Computed values

compound  symmetry  case  method  V/N [A^3/atom]  experiment
AlZr₃O  Cmcm  -  DFT (r2SCAN)  17.2  -
rhombohedral Ca₃SiO₅  R3m  -  DFT (r2SCAN)  13.6  volume 13.10 Å³/atom (diffraction)
Sn₃Rb₂O₇  Pnma  -  hybrid DFT (HSE06)  14.8  -
Ag3CdI3  C2/m  -  r2SCAN+rVV10  35.3  -
ordered AlSb₀.₇₅As₀.₂₅  I-42m  -  r2SCAN+rVV10  27.4  -
rock-salt CaTe  -  spin polarization neglected  DFT (r2SCAN)  32.5  CaTe (Fm-3m): volume 31.93 Å³/atom (diffraction)
Bi₂Ag₃Rb₃  R-3m  -  r2SCAN+rVV10  33.9  -
Mn2Co3Ga  Cmmm  -  DFT (r2SCAN)  11.8  -
Ti2W2C3  R-3m  -  DFT (r2SCAN)  11.0  -
ordered Cd₀.₇₅Zn₀.₂₅Te  I-42m  -  r2SCAN+rVV10  32.8  -
Ti₄N₅  I4/m  -  DFT (r2SCAN)  10.2  -
KLaSiC₄N₈  P2₁2₁2  -  r2SCAN+rVV10  16.3  -
α-SrSiO₃  C2/c  -  hybrid DFT (HSE06)  15.0  volume 14.92 Å³/atom (293 K, diffraction)
BiSr₄I₅  C2/m  -  r2SCAN+rVV10  44.0  -
Sr4GeN4  C2/c  -  r2SCAN+rVV10  18.0  -
NiSbSe  P213  -  DFT (r2SCAN)  19.0  volume 18.79 Å³/atom (diffraction)
MnSnF4  P-1  -  r2SCAN+U  14.6  -
CdCuAgGeSe₄  I-4  -  DFT (r2SCAN)  24.7  -
CsAsTeO₆  P312  -  DFT (r2SCAN)  16.8  -
CdCa₃O₄  Cmmm  -  r2SCAN0  13.4  -
ordered Mg₀.₂₅Cd₀.₇₅S  I-42m  -  r2SCAN+rVV10  24.4  -
WMg₃N₄  Pmn2₁  -  DFT (r2SCAN)  12.8  -
LiScW2O8  C2/c  -  r2SCAN+rVV10  11.2  -
SnSrGeO₅  P-1  -  DFT (r2SCAN)  13.6  -
TaThN₃  Pnma  -  DFT (r2SCAN)  13.1  -
Co₂La₂Cl  P-6m2  -  DFT (r2SCAN)  23.8  -
SnBa₂Se₂S₂  Ama2  -  r2SCAN+rVV10  31.4  -
RuMoV₂  Fm-3m  -  DFT (r2SCAN)  13.8  -
zinc-blende AlP  F-43m  -  r2SCAN+rVV10  20.5  -
27R-SiC  -  -  hybrid DFT (HSE06)  10.3  volume 10.34 Å³/atom (27-layer polytype, diffraction)
CdSc₆Te₂  Pnma  -  DFT (PBEsol)  23.1  -
Rh₂TeO₆  Pnnm  -  r2SCAN+U  10.8  -